Simulation summary

* BaMg2PtAu (Fmm2): PBEsol calculated band gap 0.00 eV
* ordered In0.75Al0.25As (I-42m), substitutional Te on the As site, 1 in 16: HSE06 substitution energy 0.95 eV
* Sc12ZrAl3 (P4/mmm), neutral Al interstitial, 32-atom cell, from the pure elements: PBEsol formation energy 1.82 eV
* zircon ScVO4, substitutional Ga on the vanadium site, 1 in 8: r²SCAN lattice constant a 6.776 Å, lattice constant c 6.173 Å, mean distance from the doped site to its 4 nearest neighbours 1.824 Å, change in volume per atom 0.780 %
* Ag2ZnSiO4 (Pc): HSE06 volume 13.2 Å³/atom [measured: volume = 12.98 Å³/atom (diffraction)]
* Al6NP4As (Pm), neutral P on the As site, 48-atom cell, from the pure elements: HSE06 (remark: doubtful: it includes the strain energy of another functional's geometry) formation energy -0.41 eV
* PbRuTeO6 (P312), neutral Li interstitial, 27-atom cell: HSE06 calculated widest gap near the Fermi level 1.056 eV, calculated gap between filled and empty levels 0.000 eV, net spin moment of the cell 5 μB, largest spin moment on one atom 1.383 μB
* CoNi3Al4 (Pmmm), Ag substituting for Ni (site 1 of 2), 8.33% Ag: r²SCAN lattice constant a 2.892 Å, lattice constant b 4.059 Å, lattice constant c 8.132 Å, mean distance from the doped site to its 8 nearest neighbours 2.588 Å, change in volume per atom 2.860 %
* Ga6As5Sb (Cm): MACE-MPA-0 (machine-learned potential) volume 24.7 Å³/atom
* half-Heusler TiPtGe (F-43m), Te substituting for Ge, 25% Te: DD-r2SCANH calculated gap between filled and empty levels 0.000 eV, net spin moment of the cell 2 μB, largest spin moment on one atom 0.587 μB
* LaAg3In2 (P63/mmc), (10-10) facet, 12.4 Å film: vdW-DF3-opt1 work function 4.40 eV
* Sr2Zn3Ga4Si (P-4m2), neutral Ga monovacancy (site 1 of 3), 30-atom cell: r²SCAN mean outward shift of the defect site's first shell of neighbours -0.047 Å, largest shift of a host atom 0.160 Å
* ScAuSnS2Se (Cmcm): PBEsol electron effective mass 0.33 m_e
* AsSe2 (C2), sheet, 2 layers: rVV10 electron effective mass 0.38 m_e
* PtTa2Se6, sheet: HSE06 work function 5.10 eV
* Sb6S4Te5 (C2/m), two-dimensional crystal, 1 layer: HISS+SOC ionization potential 5.70 eV
* YSc2Al3N6 (P-3m1), neutral Sc monovacancy, 48-atom cell: r2SCAN+rVV10 (remark: doubtful: the moment doesn't fit the electron count, so bands are partly filled on this k-mesh) net spin moment of the cell 2.058 μB, largest spin moment on one atom 0.345 μB
* Mn3N2 (R-3c), (0001) surface, 6.8 Å film: MS-B86bl (remark: doubtful: it includes the strain energy of another functional's geometry) surface energy 0.95 J/m2
* Ta5B2Si (Fmmm), substitutional Ge on the Si site, 1 in 4: MACE-MPA-0 (machine-learned potential) substitution energy 0.77 eV
* Au3Cu2 (I4/mmm), (110) facet, 8.0 Å film: r²SCAN mean distance to the nearest neighbour 2.640 Å, distance between the film's outermost nuclei 6.109 Å, shortest distance between two atoms 2.624 Å
* HfZrS2Se2 (P21/m), two-dimensional crystal, 1 layer: r2SCAN+D3(BJ) cleavage energy 0.33 J/m2
* ScF3 (Pm-3m): PET-MAD-S 1.6 (machine-learned potential) shear modulus (Hill average) 42.16 GPa, Young's modulus (Hill average) 110.2 GPa, elastic constant C11 151.3 GPa, elastic constant C12 51.11 GPa, elastic constant C13 82.77 GPa, elastic constant C33 119.8 GPa
* SrAuP (P-6m2), (11-20) facet, 10.6 Å film: r²SCAN work function 3.46 eV
* BaSrAg8Zn2 (P-6m2): HSE06 transverse speed of sound in a polycrystal 1.707 km/s, elastic Debye temperature 202.2 K